At the r2SCAN level, ZnSc2O4 [Fd-3m] shows a calculated band gap of 3.66 eV.

According to PBEsol, Zr2HfSiO8 [No. 82] has a mean atomic volume of 10.6 Å^3/atom.

At the LAK level, In2GeHfO7 [No. 8] shows a calculated minimum direct band gap of 3.291 eV.

According to r2SCAN, B2AlN3 [R3] has a mean atomic volume of 7.4 Å^3/atom.

At the PBEsol level, AlGa3P4 [No. 38] (at 4.5 GPa) shows a mean atomic volume of 19.2 Å^3/atom.

At the SCAN level, Mg4S3Te [No. 6] (+2.25% uniaxial strain along [010]) shows an electron effective mass of 0.26 m_e.

According to rigid-ion Morse (force field), cubic TiBaO3 [No. 221] (-1% biaxial strain in the (001) plane) has a mean atomic volume of 12.7 Å^3/atom. As measured, unstrained TiBaO3 (Pm-3m) has a volume of 12.86 Å³/atom (diffraction).

At the r2SCAN level, a freestanding sheet of TiZrWS6 shows a work function of 5.59 eV.

At the SevenNet-0 (machine-learned potential) level, WP [No. 109] (+3% uniaxial strain along [100]) shows an E_strained − E_unstrained of 2.872 meV atom⁻¹ and an applied uniaxial stress (σ > 0 for tension) of 2.066 GPa.

At the MACE-MPA-0 (machine-learned potential) level, NbTi2CN2 [No. 164] shows a mean atomic volume of 10.1 Å^3/atom.

At the PW91 level, ZnMg6O7 [No. 166] shows a mean atomic volume of 9.8 Å^3/atom.

According to PBEsol, TiHfPb2O6 [No. 99] (remark: doubtful: it includes the strain energy of another functional's geometry) has an energy per atom referenced to the Pmm2 structure of -5.49 meV atom⁻¹.

According to HSE06, TiCu4S4 [No. 121] (-4.5% biaxial strain in the (001) plane) has a calculated band gap of 2.33 eV.

At the PBE level, TlMoCs2F6 [No. 225] shows an E_form of -2.42 eV/atom.

At the HSE06 level, SnGe2Te3 [No. 1] (P1 order with 50% unlike pairs) (remark: doubtful: it includes the strain energy of another functional's geometry) shows a relative energy vs. Cm ordering of 1.650 meV atom⁻¹.

At the MACE-MPA-0 (machine-learned potential) level, Zn4SiS6 [No. 9] shows a mean atomic volume of 20.4 Å^3/atom.

According to PBEsol, calcite-type GaBO3 (+1.2% biaxial strain in the (0001) plane) has a mean atomic volume of 8.7 Å^3/atom. In the lab, unstrained GaBO3 (R-3c) shows a volume of 8.53 Å³/atom (100 K, diffraction).

At the PBE0@PBE level, a freestanding sheet of MoSSe shows a calculated band gap of 2.93 eV.

According to PBEsol, SnGe [F-43m] has a mean atomic volume of 28.5 Å^3/atom.

At the r2SCAN level, Mn2PI [No. 166] (on the lattice of Mn2PBr) shows an average DOS within approximately ±0.2 eV of the Fermi level of 0.473 states/eV per atom, a mean Fermi speed of 3.354 10⁵ m/s, a spin polarization P close to the Fermi level of 48.81 % and a maximum local spin moment of 3.035 Bohr magnetons.

At the r2SCAN level, BaHI [No. 129] (+1.12% shear strain between [100] and [001]) shows an electron effective mass of 0.46 m_e.

At the PBE level, TiNbCu2 [Pmm2] shows an average DOS within approximately ±0.2 eV of the Fermi level of 0.737 states/eV per atom and a mean Fermi speed of 3.759 10⁵ m/s.

At the non-SCC DFTB (tight binding) level, orthorhombic tridymite (SiO2) [No. 20] (+4.5% uniaxial strain along [010]) shows an E_strained − E_unstrained of 7.897 meV atom⁻¹ and an applied uniaxial stress (σ > 0 for tension) of 4.551 GPa.

According to PBEsol, half-Heusler AgMgSb (-1.2% biaxial strain in the (001) plane) has a mean atomic volume of 22.4 Å^3/atom. Experimentally, unstrained AgMgSb (I-4c2) has a volume of 22.27 Å³/atom (diffraction).

According to PBE+D3(BJ), SnTaSe4 [No. 187] has an E_form of -0.42 eV/atom.

At the PET-MAD-S 1.6 (machine-learned potential) level, PtCu3Al4 [P4/mmm] shows a mean atomic volume of 13.4 Å^3/atom.

According to LDA, a freestanding sheet of VTaPbS6 has an average nearest-neighbor distance ⟨d_NN⟩ of 2.399 Å, a thickness t measured between outermost atomic centres of 2.834 Å, a unit-cell parameter a of 6.216 Å and an average distance from the Pb site to its 6 nearest neighbors of 2.834 Å.

According to r2SCAN, Sn2ZnNa6 [No. 12] (-2.4% biaxial strain in the (010) plane) has an E_strained − E_unstrained of 4.798 meV atom⁻¹ and an average of the two in-plane principal stresses (tension taken as positive) of -1.115 GPa.

According to PBEsol, Al3P2As [No. 164] (remark: without LO-TO splitting) has a highest phonon wavenumber at q = 0 (without LO–TO splitting) of 343 cm⁻¹.

At the PBEsol level, CuO [No. 131] shows an average DOS within approximately ±0.2 eV of the Fermi level of 0.551 states/eV per atom and a mean Fermi speed of 3.024 10⁵ m/s.

At the PET-OMat-S (machine-learned potential) level, MgCr4O8 [F-43m] (-1% biaxial strain in the (001) plane) shows a mean atomic volume of 11.4 Å^3/atom.

According to LDA, a freestanding sheet of Mo3SSe3Te2 (remark: doubtful) has a conduction band minimum below the vacuum level of 3.93 eV.